Task: estimate the GFN1-xTB (tight binding) result for RuO2 (space group No. 136) (-0.5% uniaxial strain along [001]).
Answer: V/N 10.5 Å³ per atom
Experiment gives unstrained RuO2 (P42/mnm) a volume of 10.46 Å³/atom (diffraction).